Calculated properties

At the PBEsol level, Ag4SeS3 (space group Pm) shows a theoretical band gap of 0.00 eV.

At the SCAN level, TiMnRhSn (space group F-43m) shows a theoretical band gap of 0.25 eV.

According to GW (G0W0 from PBE), Ba2NF (space group R-3m, #166) (external pressure of 8 GPa) has a theoretical band gap of 1.50 eV.

According to WC, AgCu4Al3 (space group P3m1, #156) has a theoretical band gap of 0.00 eV.

According to HSE06, Sc2P (space group P4/nmm) (on the lattice of Sc2As) has a theoretical band gap of 0.00 eV.

According to PBEsol, RuCu (space group P4/nmm, #129) has a theoretical band gap of 0.00 eV.

At the DD-r2SCANH level, Ba2LuPO6 (space group Fm-3m) shows a theoretical band gap of 7.24 eV.

Measurements on YInO3 (P63cm) find a band gap of 3.8 eV (powder, diffuse reflectance edge). According to HSE06, YInO3 (space group P63/mmc) has a theoretical band gap of 3.60 eV.

According to HSE06+D3(BJ), YInS3 (space group Cm, #8) has a theoretical band gap of 1.98 eV.

At the DD-r2SCANH level, LiPbN (space group P63mc, #186) shows a theoretical band gap of 1.97 eV.

According to HISS+SOC, Pt3Rh (space group P63/mmc, #194) has a theoretical band gap of 0.00 eV.

According to WC, ScTaIr2 (space group Cmmm, #65) has a theoretical band gap of 0.00 eV.

At the r2SCAN level, Pd2Au (space group Immm, #71) shows a theoretical band gap of 0.00 eV.

At the TM level, Rh2CuAl (space group P4/mmm) shows a theoretical band gap of 0.00 eV.

According to r2SCAN+D4, ordered ZnGa0.5Al1.5O4 (space group R-3m, #166) has a theoretical band gap of 4.40 eV.

According to HSE06, CdAlSbO (space group Cm, #8) has a theoretical band gap of 0.00 eV.